Simulation summary

[PBEsol] Ti2VH7 (space group P-3m1): magnetization M = 0.00 Bohr magnetons per atom
[r2SCAN] Ca3TeO6 (space group R3): mean atomic volume = 13.4 Å³ per atom
[HSE06] SnTe (space group Pnma): calculated lowest direct bandgap = 0.95 eV [experiment: SnTe (NaCl type, Fm-3m): band gap = 0.3 eV]
[r2SCAN+rVV10] demicheleite-(Cl) (BiSCl): mean atomic volume = 25.7 Å³ per atom [experiment: volume = 25.33 Å³/atom (diffraction)]
[r2SCAN+rVV10] CuReO4 (space group C2/c): magnetization M = 0.00 Bohr magnetons per atom
[r2SCAN] MgZnHf2N4 (space group Pm): magnetization M = 0.00 Bohr magnetons per atom
[r2SCAN+rVV10] CsUSe3 (space group Pm-3m): heat of formation = -1.48 eV per atom
[r2SCAN] Zr2Br3Cl (space group Pm): ion-clamped dielectric constant (r²SCAN) = 10.41